Simulation summary

| crystal | symmetry | case | theory | remark | result | observed |
|---|---|---|---|---|---|---|
| (11-20) GeSiCSn surface | P3m1, no. 156 | 7.4-Å-thick slab | PBEsol+D3 | - | ionization potential 4.61 eV | - |
| SnPbO2 | P4mm, no. 99 | sheet, thickness of 2 layers | LDA | doubtful | electron affinity 4.41 eV | - |
| GaAlO3 | R32 | - | B3LYP | - | calculated widest gap near the Fermi level 6.346 eV; calculated gap between filled and empty levels 6.346 eV | GaAlO3 (alloy, R-3c): band gap 6.45 eV (film, XPS energy-loss onset) |
| In2ScN3 | Immm, no. 71 | - | r²SCAN | - | calculated band gap 1.26 eV | - |
| Pd2Ba2LiNaH6 | P-3m1, no. 164 | - | HSE06@PBE | - | calculated band gap 2.29 eV | - |
| Ga2SbAs | P3m1, no. 156 | V_As (q = 0) (site 2 of 3), 36-atom supercell, referenced to the pure elements | PBE | doubtful | formation energy 2.59 eV | - |
| AlGa2ScN4 | P-42m, no. 111 | Ge_Al, substituted fraction x = 1/4 | PBE | - | substitution energy 3.74 eV | - |
| GeSb2Se2Te2 | R3m, no. 160 | sheet, 1 monolayer | r2SCANh | doubtful | ionization potential 4.64 eV | - |
| (110) SnCs2Br2I4 surface | Imm2, no. 44 | 6.9-Å-thick slab | HSE06@PBE | - | electron affinity 4.77 eV | - |
| (110) PtMg2Li surface | Fm-3m, no. 225 | 9.0-Å-thick slab | PBE | - | density of states within about 0.2 eV of the Fermi level 0.433 states/eV per atom | - |
| GaIn2P3 | P3m1, no. 156 | V_P (q = 0) (site 6 of 6), supercell of 36 atoms | r²SCAN | - | mean outward shift of the defect site's first shell of neighbours -0.057 Å; largest shift of a host atom 0.612 Å | - |
| Sc3Al2N5 | Immm | - | PBEsol | - | volume 10.1 Å³ per atom | - |
| Ta2AsP | P-6m2, no. 187 | V_P (q = 0), supercell of 36 atoms | PBEsol | - | density of states within about 0.4 eV of the Fermi level 0.271 states/eV per atom | - |
| SnGeSeTe | Pm, no. 6 | - | rev-vdW-DF2 | doubtful: the gap is so narrow that the bands may be inverted | mean electron effective mass 0.22 electron masses | - |
| Pd3ZrCu4 | Im-3m, no. 229 | - | PET-OMat-S (machine-learned potential) | - | highest zone-centre vibration of the computed cell 226.0 cm⁻¹ | - |
| (100) AgCsF3 surface | I4/mcm, no. 140 | 6.3-Å-thick slab | WC | - | work function 6.34 eV | - |